First-principles data

PET-MAD-S 1.6+D3(BJ) (machine-learned potential) gives a 2D slab of InS (space group No. 194) (1L) a cleavage energy of 0.32 J/m2.
DFT-PBEsol predicts that a neutral Ga vacancy in In3GaAsSb3 (space group Pmm2) (32-atom cell) has a mean outward shift of the defect site's first shell of neighbours of -0.204 Å and a largest shift of a host atom of 0.379 Å.
PBE+D3(BJ) predicts that Mg2Ge2AsP3 (space group C2) (remark: doubtful: it includes the strain energy of another functional's geometry) has an energy of mixing from MgGeP2 and MgGeAs2 in the I-42d structure of 2.139 meV/atom.
PET-OMat-S (machine-learned potential) predicts that Fe₂Cu₄PtNi (space group No. 38) has a shear modulus (Hill average) of 54.66 GPa, a Young's modulus (Hill average) of 147.1 GPa, a highest zone-centre vibration of the computed cell of 250.2 cm⁻¹, an energy of mixing from Fe6PtNi and Cu6PtNi in the P-6m2 structure of 42.48 meV/atom, a Poisson's ratio (Hill average) of 0.345 and a longitudinal speed of sound in a polycrystal of 4.721 km/s.
SevenNet-0 (machine-learned potential) gives the (010) E-phase TiNiSi surface (7.3 Å slab) a surface energy of 1.87 J/m2.
revPBE predicts that the (100) YTaO₄ surface (space group No. 119) (4.0 Å slab) has a surface energy of 0.50 J/m2.
Experimentally, Cs2O (R-3m) has a volume of 33.10 Å³/atom (diffraction). DFT (r2SCAN) predicts that anti-CdCl2-type Cs₂O has a volume of 34.2 Å³/atom.
DFT (r2SCAN) gives the (110) surface of rock-salt SnSe (space group Fm-3m) (14.9 Å film) (remark: doubtful: it includes the strain energy of another functional's geometry) a surface energy of 0.35 J/m2.
PBE+D3(BJ) gives a Hᵢ[0] center in TaSSe (space group No. 186) (relative to the pure elements, supercell of 24 atoms) a formation energy of 0.43 eV.
r2SCAN+SOC predicts that LiAgNb₂Te₆ (space group No. 12) has a density of states within about 0.4 eV of the Fermi level of 0.228 states/eV per atom.
DFT-PBEsol predicts that CdGeN2 (space group P3m1) has an elastic constant C33 of 318.4 GPa and an elastic constant C44 of 40.98 GPa.
BLYP gives the (010) Sc₂GeHfO₇ surface (space group No. 8) (8.8 Å slab) an ionization energy of 6.58 eV.